Computed values

triclinic Sn$_{2}$Cr$_{2}$S$_{5}$ (P1, No. 1)
functional: r2SCAN+rVV10
remark: the magnetic order is undecided
highest magnetic moment on any atom: 2.75 Bohr magnetons
saturation magnetization: 0.37 T
E(lowest non-FM order) − E(FM): 0.0 meV per magnetic atom

trigonal WCr$_{2}$Se$_{5}$ (P312, No. 149)
functional: r2SCAN+rVV10
remark: the magnetic order is undecided
total magnetic moment per atom: 0.8 Bohr magnetons per atom

orthorhombic Ga$_{5}$Co$_{6}$Ge (Cmmm, No. 65)
functional: DFT-r2SCAN
bulk modulus K: 187 GPa

trigonal IrAu$_{3}$OF$_{4}$ (P$\bar{3}$, No. 147)
functional: DFT-r2SCAN
theoretical E$_{gap}$: 0.0 eV

rhombohedral VFeO$_{3}$ (R$\bar{3}$, No. 148)
functional: r2SCAN+U
highest magnetic moment on any atom: 3.87 Bohr magnetons
saturation magnetization: 0.69 T
E(lowest non-FM order) − E(FM): -182 meV per magnetic atom
expt.: VFeO3 (phase not stated): saturation moment per atom 0.03 μB (4.2 K, at 11 kG, weak net moment, vibrating coil magnetometer)

triclinic MoKO$_{2}$ (P$\bar{1}$, No. 2)
functional: DFT-r2SCAN
theoretical E$_{gap}$: 1.7 eV

rhombohedral MnTiSc$_{3}$P$_{5}$ (R$\bar{3}$m, No. 166)
functional: r2SCAN+rVV10
volume per atom: 17 A^3/atom

monoclinic NiAl$_{2}$O$_{5}$ (C2/c, No. 15)
functional: r2SCAN+U
theoretical density: 4.55 g/cm3
formation energy ΔE$_{cp}$ relative to the most competing phases: 46 meV per atom

antiperovskite AgMn$_{3}$N
functional: DFT-r2SCAN
bulk modulus K: 132 GPa

Mn4Co8Ge3P (I4/mmm)
functional: DFT-r2SCAN
total magnetic moment per atom: 1.3 Bohr magnetons per atom

FePd2Al3 (P-3m1)
functional: DFT-r2SCAN
highest magnetic moment on any atom: 2.04 Bohr magnetons
saturation magnetization: 0.00 T
spin polarization ratio at the Fermi energy (absolute value): 0.00 %
E(lowest non-FM order) − E(FM): -57 meV per magnetic atom

rhombohedral Al$_{3}$C$_{2}$N (R$\bar{3}$m, No. 166)
functional: DFT-r2SCAN
volume per atom: 11 A^3/atom

monoclinic CuFeAsI (Cm, No. 8)
functional: r2SCAN+rVV10
theoretical density: 5.91 g/cm3
formation energy ΔE$_{cp}$ relative to the most competing phases: 265 meV per atom
cohesive energy: 3.32 eV per atom

monoclinic RuCr$_{2}$S$_{5}$ (C2/c, No. 15)
functional: r2SCAN+rVV10
theoretical density: 4.63 g/cm3
formation energy ΔE$_{cp}$ relative to the most competing phases: 182 meV per atom
cohesive energy: 4.45 eV per atom
DOS at the Fermi level: 0.28 per eV per atom

rhombohedral IrY$_{2}$Se$_{5}$ (R$\bar{3}$m, No. 166)
functional: r2SCAN+rVV10
total magnetic moment per atom: 0.0 Bohr magnetons per atom

triclinic Mo$_{2}$WMgSe$_{6}$ (P$\bar{1}$, No. 2)
functional: r2SCAN+rVV10
highest magnetic moment on any atom: 0.51 Bohr magnetons
saturation magnetization: 0.00 T
E(lowest non-FM order) − E(FM): -3 meV per magnetic atom

tetragonal La$_{3}$B$_{2}$ (P4/mbm, No. 127)
functional: DFT-r2SCAN
theoretical density: 6.39 g/cm3
cohesive energy: 4.89 eV per atom
DOS at the Fermi level: 1.08 per eV per atom

orthorhombic GaCoMn$_{2}$ (Cmcm, No. 63)
functional: DFT-r2SCAN
theoretical density: 7.58 g/cm3
formation energy ΔE$_{cp}$ relative to the most competing phases: -37 meV per atom
cohesive energy: 3.78 eV per atom
DOS at the Fermi level: 0.40 per eV per atom

monoclinic ordered Mg$_{0.5}$Zn$_{0.5}$Be$_{2}$N$_{2}$ (C2/m, No. 12)
functional: DFT-r2SCAN
volume per atom: 8 A^3/atom

trigonal PdCuTe$_{3}$ (P$\bar{3}$m1, No. 164)
functional: r2SCAN+rVV10
enthalpy of formation: -0.2 eV per atom

orthorhombic PbCuNi$_{2}$Fe$_{2}$Y$_{12}$ (Immm, No. 71)
functional: DFT-r2SCAN
enthalpy of formation: -0.2 eV per atom

Ba6Zn6ZrS14 (I4/mcm)
functional: HSEsol
enthalpy of formation: -1.7 eV per atom

monoclinic niobium oxyphosphate (C2/c, No. 15), (101) surface
functional: DFT-r2SCAN
surface formation energy: 0.3 J/m²

Mg8Co3Cu5Sb8 (R3m)
functional: DFT-r2SCAN
theoretical E$_{gap}$: 0.0 eV

monoclinic WCuO$_{3}$ (Cm, No. 8)
functional: DFT-r2SCAN
total magnetic moment per atom: 0.0 Bohr magnetons per atom

triclinic Cr$_{8}$InCd$_{3}$AsSe$_{3}$S$_{12}$ (P1, No. 1), (010) surface
functional: DFT-r2SCAN
remark: may be polar
surface formation energy: 0.8 J/m²

orthorhombic nickel sulfate (Pnma, No. 62)
functional: r2SCAN+U
shear modulus μ: 53 GPa
Young's modulus: 134 GPa

ReSi18N30H11 (P1)
functional: DFT-r2SCAN
bulk modulus K: 115 GPa

rhombohedral BiSbF (R$\bar{3}$m, No. 166)
functional: r2SCAN+rVV10
theoretical density: 7.48 g/cm3
formation energy ΔE$_{cp}$ relative to the most competing phases: 295 meV per atom
cohesive energy: 2.97 eV per atom
DOS at the Fermi level: 0.13 per eV per atom

ZrTiVO6 (P21/c)
functional: r2SCAN+U
theoretical direct band gap: 0.93 eV

cubic SmNa$_{3}$Sb$_{2}$ (Ia$\bar{3}$, No. 206)
functional: r2SCAN+rVV10
enthalpy of formation: -0.8 eV per atom

BPS4 (I-4)
functional: DFT-r2SCAN
theoretical E$_{gap}$: 2.8 eV
expt.: BPS4 (alloy, Ibam): band gap 3.3 eV (UV-vis-NIR spectroscopy)